{"formula": "2H-AlAgO2", "case": "+2.25% shear strain between [0001] and [11-20]", "xc": "PBEsol", "remark": "doubtful: two programs disagree under PBEsol", "harmonic mean of the directional hole effective masses [m₀]": 3.332}
{"formula": "PtAg3", "sg": "I4/mmm", "xc": "PET-OMat-S (machine-learned potential)", "formation energy from the elements [eV/atom]": 0.00}
{"formula": "Co2TaAl intermetallic", "sg": "No. 123", "case": "on the lattice of Ti2TaAl", "expt.": "unstrained Co2TaAl (Fm-3m): saturation moment per atom 0.375 μB", "xc": "rSCAN", "total magnetic moment per atom [μB/atom]": 0.53}
{"formula": "Sr2MgReO6", "sg": "I4/m", "xc": "LAK", "average DOS within approximately ±0.2 eV of the Fermi level [states/eV per atom]": 0.319, "degree of spin polarisation around E_F [%]": 100, "maximum site-projected spin moment [Bohr magnetons]": 0.935}
{"formula": "Fe3As2O8", "sg": "P-1", "xc": "PBEsol", "volume [Å³/atom]": 12.3}
{"formula": "barium tin fluoride (Ba4SnF10)", "sg": "No. 87", "xc": "r2SCAN", "formation energy from the elements [eV/atom]": -3.82}
{"formula": "CBr4N2S3", "sg": "No. 33", "xc": "LDA", "harmonic mean of the directional hole effective masses [m₀]": 3.074}
{"formula": "C8H2F4Se4", "sg": "C2/m", "case": "at 4.5 GPa", "xc": "r2SCAN+D3(BJ)", "volume [Å³/atom]": 14.4}
{"formula": "TaK3Se3Te", "sg": "No. 36", "xc": "PET-OMat-S (machine-learned potential)", "remark": "without LO-TO splitting", "maximum zone-center phonon frequency (no LO-TO splitting) [cm^-1]": 280}
{"formula": "magnesium lanthanum cobalt carbide (MgLa2CoC)", "sg": "No. 123", "xc": "LDA", "volume [Å³/atom]": 20.5}
{"formula": "ZnN6", "sg": "C2", "case": "+1.6% biaxial strain in the (010) plane", "xc": "BLYP", "calculated lowest direct bandgap [eV]": 3.719}
{"formula": "cesium indium phosphide (Cs3In3P2)", "sg": "No. 166", "case": "on the lattice of Cs3Ag3P2", "xc": "PBEsol", "average DOS within approximately ±0.2 eV of the Fermi level [states/eV per atom]": 0.831}
{"formula": "Ta6CuP2", "sg": "P-62m", "xc": "PET-MAD-S 1.6 (machine-learned potential)", "min. optical phonon freq. at Γ (imag. as negative) [cm^-1]": -37.41}
{"formula": "C4H4O2", "sg": "No. 4", "xc": "r2SCAN+D3(BJ)", "m_e* [m₀]": 1.83}
{"formula": "BiSnPS6", "sg": "R3", "xc": "MACE-MPA-0 (machine-learned potential)", "volume [Å³/atom]": 23.0}
{"formula": "Pb2FeTaO6", "sg": "Pmm2", "xc": "mBEEF", "remark": "not the ground state", "total magnetic moment per atom [μB/atom]": 0.50}
{"formula": "Au6Sn5", "sg": "C2/c", "case": "-0.75% biaxial strain in the (001) plane", "xc": "PET-OMat-S (machine-learned potential)", "volume [Å³/atom]": 23.3}
{"formula": "SrAu3Ni2 intermetallic", "sg": "No. 191", "xc": "r2SCAN", "mass per unit volume [g/cm3]": 11.99, "average distance from each atom to its closest neighbor [Å]": 2.707, "lattice constant a [Å]": 5.574, "lattice parameter c [Å]": 4.096, "average of the 18 shortest interatomic distances from the Sr site [Å]": 3.378}
{"formula": "Hf2V intermetallic", "sg": "No. 12", "xc": "r2SCAN", "formation energy from the elements [eV/atom]": 0.11}
{"formula": "ScCuOTe", "sg": "No. 129", "xc": "MACE-MPA-0 (machine-learned potential)", "formation energy from the elements [eV/atom]": -1.75}
{"formula": "Sn3O4", "sg": "P21/c", "case": "+1.5% uniaxial strain along [001]", "expt.": "Sn3O4 (P21/c): band gap 2.46 eV (powder, nanostructure, UV-vis diffuse reflectance)", "xc": "HSE06", "calculated electronic band gap [eV]": 2.43}
{"formula": "spinel Cr2CuS4", "case": "started as I41/amd", "expt.": "volume 16.86 Å³/atom (diffraction)", "xc": "PBEsol", "volume [Å³/atom]": 16.2}
{"formula": "KSbSeTe", "sg": "No. 160", "xc": "HSE06", "calculated lowest direct bandgap [eV]": 1.809}
{"formula": "As3InS6", "sg": "Cmc21", "xc": "PET-MAD-S 1.6 (machine-learned potential)", "remark": "without LO-TO splitting", "maximum zone-center phonon frequency (no LO-TO splitting) [cm^-1]": 385}